Simulation summary

SevenNet-0 (machine-learned potential) run on Ge3Si5 in No. 121 (remark: without LO-TO splitting) finished: highest phonon wavenumber at q = 0 (without LO–TO splitting) = 375 1/cm
hybrid DFT (HSE06) run on KTaO3 in Pm-3m finished: theoretical smallest direct gap = 4.160 eV; vs measured: smallest direct gap 4.15 eV (295 K, spectroscopic ellipsometry)
DFT (r2SCAN) run on cubic barium tin oxide finished: cell volume per atom = 14.1 Å3/atom; vs measured: volume 13.87 Å³/atom (diffraction)
MS-B86bl run on CrMoNi8 in No. 83 finished: formation enthalpy = 0.00 eV per atom
PET-MAD-S 1.6 (machine-learned potential) run on Hg2Zn3S2Te3 in No. 160 finished: softest optical mode frequency at q = 0 (negative if unstable) = 19.65 1/cm
hybrid DFT (HSE06) run on AlGeO3 in No. 162, under an applied pressure of 5 GPa finished: theoretical bandgap energy = 5.44 eV
hybrid DFT (HSE06) run on Ga3AlNSb2As in No. 6 finished: cell volume per atom = 21.8 Å3/atom
DFT (r2SCAN) run on BaAuZn2Ga in Imm2, at 2 GPa (remark: without LO-TO splitting) finished: highest phonon wavenumber at q = 0 (without LO–TO splitting) = 180 1/cm